With HSE06, we obtain for cubic Al₃BP₄ [P-43m] (remark: doubtful: the pseudopotential, basis or grid may have caused an error) a theoretical band gap of 1.87 eV.
With r2SCAN+D3(BJ)-ATM, we obtain for Na₂SO₄-V a theoretical band gap of 5.94 eV.
With r2SCAN, we obtain for monoclinic tungsten molybdenum silicide (W₃Mo₂Si₁₀) [C2/m] a theoretical band gap of 0.00 eV.
Calculations on the (010) surface plane of orthorhombic calcium zirconium sulfide (CaZrS₃) [Pnma] (7.4 Å slab) with HSE06@PBE yield a theoretical band gap of 2.37 eV.
Calculations on rhombohedral scandium aluminum indium oxide (Sc₂AlInO₆) [R3] with r2SCAN yield a theoretical band gap of 4.22 eV.
With PBE+D3(BJ), we obtain for monoclinic gold gallium oxide (AuGaO₃) [Cc] a theoretical band gap of 1.28 eV.
With LDA, we obtain for the (11-20) surface plane of trigonal HgSiN₂ [P3m1] (7.8 Å slab) (remark: doubtful: the cells may differ in a second way, such as a distortion that only some of them made, so their differences needn't come from the stated change) a theoretical band gap of 0.51 eV.
Calculations on orthorhombic Hf₃Si₃N₈ [Imm2] with HSE06@PBE yield a theoretical band gap of 2.59 eV.
Calculations on the (100) surface of Al5PAs4 [Imm2] (8.0 Å film) with HSE06@PBE yield a theoretical band gap of 1.93 eV.
Calculations on the (11-20) surface of MgCdTe2 [P3m1] (4.6 Å film) with HSE06@PBE yield a theoretical band gap of 3.31 eV.
Calculations on hexagonal zinc telluride (ZnTe) [P6₃mc] with HSE06@PBE (remark: doubtful: the k-mesh, or the interpolation on it, may be too coarse) yield a theoretical band gap of 2.24 eV. In experiments on ZnTe (F-43m), the band gap is 2.28 eV (298 K).
Calculations on the (11-20) surface plane of 2H-GaSb (6.4 Å slab) with LDA yield a theoretical band gap of 0.40 eV. In the lab, GaSb (P63mc) shows a band gap of 0.84 eV (nanostructure, monochromated valence EELS onset).
Calculations on the (0001) surface plane of hexagonal NbSi₂ (8.8 Å slab) with PW91 yield a theoretical band gap of 0.00 eV. Experiment gives bulk NbSi2 (P6222) a band gap of 0 eV (a metal, no gap).
With PBE+D3(BJ), we obtain for orthorhombic LaKSi₂O₆ [Pmn2₁] a theoretical band gap of 2.86 eV.
With WC, we obtain for a (10-10) thin film of palladium telluride (PdTe₂) (approximately 11 Å thick, with S on the outermost Te sites) a theoretical band gap of 0.00 eV.
Calculations on a (110) thin film of MnCoPtNi intermetallic (film thickness ~8 Å, plane indexed on the ordered lattice) with PBE yield a theoretical band gap of 0.00 eV.
Calculations on monoclinic yttrium niobium oxide (YNbO₄) [P2/c] with PW91 yield a theoretical band gap of 3.33 eV. Experimentally, YNbO4 (C2/c) has an optical gap of 4.4 eV (luminescence excitation spectrum).
Calculations on trigonal cadmium zinc telluride (CdZnTe₂) [P3m1] with HSE06 yield a theoretical band gap of 1.70 eV.
Calculations on the (110) surface plane of cubic BiNa₃ (8.1 Å slab) with LDA yield a theoretical band gap of 0.00 eV. Experiment gives BiNa3 (6-layer polytype, P63/mmc) a band gap of 0.07 eV (film, 3 layers, 4.5 K, scanning tunnelling spectroscopy).
Calculations on the (11-20) surface plane of 4H-ZnS (3.8 Å slab) with PBEsol yield a theoretical band gap of 3.03 eV. In experiments on bulk ZnS (4H, P63mc), the band gap is 3.85 eV.
With rev-vdW-DF2, we obtain for SnPtSe4 [C2/m] a theoretical band gap of 0.00 eV.
With PBEsol, we obtain for the (100) surface plane of orthorhombic Li₂Mg intermetallic [Cmcm] (7.3 Å slab) a theoretical band gap of 0.00 eV.
With PBE, we obtain for the (110) surface plane of tetragonal SnGeO₄ [I4₁md] (7.0 Å slab) a theoretical band gap of 1.68 eV.
With SCAN, we obtain for the (110) surface of ScAlN2 [P4/mmm] (4.3 Å film) a theoretical band gap of 1.40 eV.
With WC, we obtain for the (110) surface plane of cubic cesium potassium tin chloride (CsKSnCl₆) [F-43m] (7.4 Å slab) a theoretical band gap of 2.69 eV.
With HSE06, we obtain for the (11-20) surface plane of rhombohedral Al₂PSb [R3m] (10.3 Å slab) a theoretical band gap of 0.95 eV.
Calculations on the (010) surface of gamma-TeO2 [P212121] (5.1 Å film) with HSE06@PBE yield a theoretical band gap of 4.47 eV. When bulk TeO2 (α, P41212) is measured, the optical gap is 3.75 eV.
With optB88-vdW, we obtain for trigonal rubidium zinc nickel chloride (Rb₂ZnNiCl₆) [P-3m1] a theoretical band gap of 1.22 eV.
With PBE+D3, we obtain for a 2D sheet of monoclinic Sb₄SSe₂Te₃ [Cm] (2 layers thick) a theoretical band gap of 0.39 eV.
With PBEsol, we obtain for the (110) surface of La2Co3 [Cmce] (4.3 Å film) a theoretical band gap of 0.00 eV.
With PBEsol, we obtain for monoclinic Pb₂Ge₂SeS₂Te₃ [Cm] a theoretical band gap of 0.00 eV.
Calculations on rocksalt PbTe with PBEsol yield a theoretical band gap of 0.65 eV. As measured, it has a band gap of 0.32 eV (298 K).